Computed values

compound, space group, case, functional, remark, result, measured
Zn2TiO4, P4322, "neutral Ti vacancy, 28-atom cell", r2SCAN, -, total spin magnetic moment of the cell 4 μ_B; maximum local spin moment 0.640 μ_B, -
Al7GaTe4Se4, R3m, -, LDA, -, electron effective mass 0.25 m₀, -
GeCSi6, R3, -, PBE, -, density of electronic states g(E) within roughly 0.4 eV on either side of the Fermi level 0.147 states/eV per atom, -
VNbS4, Pm, -, PBE+D3(BJ), -, average spacing between neighboring layers 5.805 Å, -
wurtzite magnesium telluride(10-10) surface, P63mc, 12.0 Å thin film, WC, -, IP 5.85 eV, -
SnGeSSe, Pm, "sheet, 4 layers", LDA, doubtful, electron effective mass 0.31 m₀, -
disodium telluride, I4/mmm, -, PBE, -, V/N 32.9 Å3/atom, Na2Te (Fm-3m): volume = 32.42 Å³/atom (diffraction)
ScAlN2(010) surface, C2/m, 4.5 Å thin film, SevenNet-0 (machine-learned potential), -, surface energy 2.68 J/m^2, -
ZrTiS2Se2, Pm, -, PBE+D3(BJ), -, density of electronic states g(E) within roughly 0.4 eV on either side of the Fermi level 0.196 states/eV per atom, -
Cu2Sb-type manganese aluminum germanide(100) surface, P4/nmm, 5.8 Å thin film, PBEsol, -, E_vac − E_F 4.64 eV, -
SnSi5(010) surface, Imm2, H-terminated 11.9 Å slab, PET-OMat-S (machine-learned potential), -, excess energy per unit surface area vs. the bulk and free H2 molecules 0.090 J/m^2, -
NiAs-type nickel monotelluride(11-20) surface, -, 6.0 Å thin film, LDA, -, surface energy 0.77 J/m^2, -
Lu4IrCuZn2, R-3m, -, PBEsol, -, c44 40.11 GPa; ν_VRH 0.293; longitudinal wave velocity of the polycrystalline aggregate 3.643 km s⁻¹; polycrystalline shear wave velocity 1.970 km s⁻¹; Debye temperature from elastic constants 244.6 K, -
BiSbTe3, -, "arsenic incorporated on the tellurium sublattice (next to 2 Bi and 1 Sb) in a sheet, 1 in every 12 substituted", SCAN, -, E_vac − E_F 5.25 eV, -
Ga2Al3PAs4(100) surface, I-4m2, 4.0 Å thin film, PBEsol, -, surface energy 0.65 J/m^2, -
orthorhombic barium metatitanate, -, "hydrogen incorporated on the oxygen sublattice (next to 2 Ti), 16.7% H-doped", PBEsol, -, computed maximum gap around the Fermi energy 2.200 eV; computed gap between the highest occupied and lowest unoccupied levels 0.000 eV, "undoped BaTiO3 (tetragonal, P4mm): band gap = 3.3 eV"